Simulation summary

We ran PBE on a Si_Ti^0 center (site 1 of 2) in ordered Zr0.25Ti0.75Si2 (space group No. 8) (24-atom cell) and found that its density of states within about 0.4 eV of the Fermi level is 0.307 states/eV per atom.
We ran LDA on the Na6SbBi(11-20) surface (space group No. 187) (8.0 Å film) and found that its theoretical band gap is 0.00 eV.
When a Te_Br center in Na4PBr (space group No. 166) (1 in 4) is calculated with LDA, the theoretical gap between filled and empty levels is 0.000 eV.
When B1 rubidium chloride is calculated with PBEsol, the static permittivity is 5.3. In the lab, it shows a static permittivity of 4.92 (NaCl type).
When GeSi2N4 (space group P21/m) is calculated with PET-OMat-S+D3(BJ) (machine-learned potential), the volume is 11.1 Å³/atom.
When the (11-20) surface of Na2ClBr (space group R-3m) (4.0 Å film) is calculated with PBE+D4, the ionization energy is 6.31 eV.
We ran r2SCAN+SOC on the NbHfO4(100) surface (space group No. 59) (7.1 Å film) (remark: doubtful: it includes the strain energy of another functional's geometry) and found that its surface energy is 1.00 J/m2.
We ran optB88-vdW on the (111) facet of PbF2 (lead fluoride) (space group No. 225) (13.6 Å film) and found that its electron affinity is 2.58 eV.
When Pb2SrCs3Cl9 (space group No. 164) is calculated with PBEsol (remark: doubtful: the cell and its end members may not have kept one structure), the energy of mixing from CsPbCl3 and CsSrCl3 in the Pm-3m structure is 5.798 meV/atom.
When the RbBSe3(001) surface (space group No. 14) (11.9 Å film) is calculated with HSE06@PBE, the theoretical band gap is 2.55 eV.
When Ti3MnO8 (space group P63mc) is calculated with PW91, the largest spin moment on one atom is 2.733 μB.
We ran PBE+D3(BJ) on a V_Sb^0 center in Sb2Te3 (antimony telluride) (space group No. 166) (35-atom cell) and found that its mean outward shift of the defect site's first shell of neighbours is -0.050 Å and its largest shift of a host atom is 0.147 Å.
We ran PET-OMat-S (machine-learned potential) on PbHg3Na4Li8 (space group No. 221) and found that its shear modulus (Hill average) is 8.41 GPa, its Young's modulus (Hill average) is 22.15 GPa, its highest zone-centre vibration of the computed cell is 296.4 cm⁻¹, its energy of mixing from Li2NaPb and Li2NaHg in the Fm-3m structure is 6.006 meV/atom, its Poisson's ratio (Hill average) is 0.317 and its longitudinal speed of sound in a polycrystal is 2.575 km/s.
When a (10-10) film of ZnO (about 14 Å thick, with Ni for the outermost Zn) is calculated with PBE, the net moment is 0.20 μB/atom.
When VHf2WO8 (space group No. 21) is calculated with PBEsol, the energy of formation is -2.84 eV/atom.
When a Ga_Sr^0 center in SrLaGaO4 (strontium lanthanum gallate) (space group No. 44) (under -1.5% of biaxial strain in the (100) plane, 35-atom cell) is calculated with HSE06@PBE, the theoretical widest gap near the Fermi level is 2.459 eV, the theoretical gap between filled and empty levels is 1.573 eV, the net spin moment of the cell is 1 μB and the largest spin moment on one atom is 0.302 μB.
We ran PBE on the β-silicon nitride(0001) surface (5.9 Å film) and found that its ionization energy is 6.14 eV.
When Ti2CN (space group R-3m) is calculated with r2SCAN, the density of states within about 0.4 eV of the Fermi level is 0.307 states/eV per atom.
We ran LDA on the Al2CuCo(110) surface (space group No. 123) (10.2 Å film) and found that its net moment is 0.00 μB/atom.
When the fcc silver(001) surface (10.1 Å film) is calculated with r2SCAN, the theoretical band gap is 0.00 eV. Experiment gives bulk Ag (Fm-3m) a band gap of 0 eV (a metal, no gap).
We ran r2SCAN on the ordered Hf0.25Zr0.75N(100) surface (space group No. 44) (7.9 Å film) and found that its surface energy is 2.61 J/m2.
We ran rev-vdW-DF2 on a nanosheet of ordered W0.5Mo0.5O3 (space group No. 31) (1 layer) and found that its cleavage energy is 0.29 J/m2.
We ran PBEsol on the Zn2CdSeTe2(11-20) surface (space group No. 156) (6.4 Å film) and found that its mean distance to the nearest neighbour is 2.529 Å, its distance between the film's outermost nuclei is 5.034 Å and its shortest distance between two atoms is 2.384 Å.
When Heusler Co2FeGe (space group No. 225) is calculated with PBE, the mean Fermi velocity is 2.753 10⁵ m/s and the largest spin moment on one atom is 2.758 μB.
When the AlIn6(100) surface (space group No. 12) (17.5 Å film) is calculated with LDA, the work function is 4.15 eV.
We ran RPBE on the Si2CGe(010) surface (space group No. 8) (6.8 Å film) and found that its electron affinity is 4.48 eV.
We ran PBEsol on P substituting for S in Cd2SSe (space group P-4m2) (under +3% of biaxial strain in the (001) plane, 1 in 8) and found that its lattice constant a is 4.341 Å, its lattice constant c is 5.679 Å, its mean distance from the doped site to its 4 nearest neighbours is 2.505 Å and its change in volume per atom is -0.166 %.
We ran PBE on a V_Nb^0 center (next to 1 C and 3 O) in Nb2CO2Se (space group No. 4) (24-atom cell, from the pure elements) (remark: doubtful: it includes the strain energy of another functional's geometry) and found that its defect formation energy is 4.36 eV.
We ran SevenNet-0 (machine-learned potential) on L12 Pb3La and found that its energy of formation is -0.45 eV/atom. Experimentally, it has a formation enthalpy of -229.3 kJ/mol (300 K, direct isoperibol calorimetry).
We ran r2SCAN+D3(BJ)-ATM on the Cd4CsP3(11-20) surface (space group No. 166) (6.5 Å film) and found that its electron affinity is 3.75 eV.
We ran PBE on a Sn_Ga center in AlGaInP3 (space group No. 156) (1 in 4) and found that its theoretical gap between filled and empty levels is 0.000 eV.
When a neutral O vacancy (next to 2 W) in WReO6 (space group P4/mmm) (32-atom cell) is calculated with PBE, the density of states within about 0.4 eV of the Fermi level is 0.267 states/eV per atom.